Calculated properties

1. Al2GaP3 (I-4m2, tetragonal): HSE06 hybrid DFT calculated smallest direct gap 2.622 eV
2. chalcopyrite zinc germanium diarsenide: PET-OMAD-S (machine-learned potential) lattice thermal conductivity at 300 K, averaged over x, y and z 16.34 W/(m·K), lattice thermal conductivity perpendicular to the c axis at 300 K 16.36 W/(m·K), phonon thermal conductivity along the c-axis at 300 K 16.29 W/(m·K), direction-averaged lattice contribution to the thermal conductivity at 300 K with every element isotopically pure 16.79 W/(m·K) [observed: thermal conductivity = 11 W/(m K) (300 K), thermal conductivity = 0.11 W/(cm K) (300 K), thermal conductivity = 0.114 W/(cm K) (chalcopyrite)]
3. Ba3Sc2Cu2O5S2 (I4/mmm): MACE-MPA-0 (machine-learned potential) mean atomic volume 17.0 Å3/atom
4. nickel digermanide (Fm-3m, cubic): r2SCAN meta-GGA frequency of the highest optical mode at Γ in the computed cell 236.9 cm^-1
5. Sb2OSe2 (C2/m, monoclinic): rVV10 calculated VBM–CBM gap 0.72 eV
6. GaPtZr4 (I422, tetragonal): r2SCAN meta-GGA mean atomic volume 20.3 Å3/atom
7. AlGa4NSb4 (R3m, rhombohedral): r2SCAN meta-GGA formation enthalpy 0.01 eV/atom
8. Mg4CsPAs2 (P4/mmm, tetragonal), at 1.5 GPa: DFT (PBEsol) calculated smallest direct gap 1.035 eV
9. AlCuRu2 (Fm-3m, cubic): WC calculated VBM–CBM gap 0.00 eV
10. Ga2Ag2Mg2SeS5 (P1, triclinic): optPBE-vdW conduction-band effective mass 0.18 m_0
11. GaB3N3As (R3m, rhombohedral): PET-OMAD-S (machine-learned potential) (remark: without LO-TO splitting) highest phonon wavenumber at q = 0 (without LO–TO splitting) 1142 cm^-1
12. Al2MgGeN4 (I-42m, tetragonal), +3% biaxial strain parallel to (100), zero out-of-plane strain: TPSS calculated smallest direct gap 2.854 eV
13. TaB (Cmcm), -0.8% biaxial strain in the (001) plane: DFT-LDA calculated VBM–CBM gap 0.00 eV [observed: unstrained TaB (Cmcm): band gap = 0 eV (a metal, no gap)]
14. Bi2NbTaO10 (Amm2, orthorhombic): r2SCAN meta-GGA calculated VBM–CBM gap 1.90 eV
15. AgTaZr (P4/nmm, tetragonal): SCAN formation enthalpy -0.09 eV/atom
16. AlGa4As3N2 (C2, monoclinic), at 8 GPa: HSE06 hybrid DFT calculated smallest direct gap 1.687 eV
17. TiTlLiF6 (P312, trigonal): r2SCAN+rVV10 calculated smallest direct gap 3.737 eV
18. wurtzite magnesium selenide: r2SCAN meta-GGA lowest ω_opt(Γ) (< 0 if imaginary) 60.29 cm^-1, average high-frequency dielectric constant 4.235, direction-averaged n(0) 2.058, signed birefringence (n_ε − n_ω) 0.023 [observed: MgSe (phase not stated): refractive index = 2.44 (at 589 nm); MgSe (rock-salt, Fm-3m): electronic permittivity = 5.95]
19. Ag3Na2KSbP (R3m, rhombohedral): rev-vdW-DF2 calculated smallest direct gap 0.679 eV
20. YBa2O3F (P4/nmm, tetragonal): DFT (PBEsol) formation enthalpy -3.26 eV/atom
21. ZrBiCuS4 (Imma, orthorhombic), at 0.5 GPa: HSE06 hybrid DFT calculated VBM–CBM gap 0.96 eV
22. Ge3Si (P3m1, trigonal): SCAN calculated smallest direct gap 0.299 eV
23. CuCeOSe (P4/nmm, tetragonal): DFT (PBEsol) formation enthalpy -1.91 eV/atom
24. calcium metaniobate (C2/m, monoclinic): DFT (PBEsol) ε(0) 16.1 [observed: CaNb2O6 (Pbcn): static permittivity = 22.8 (298 K, component 11, at 5-500 kHz)]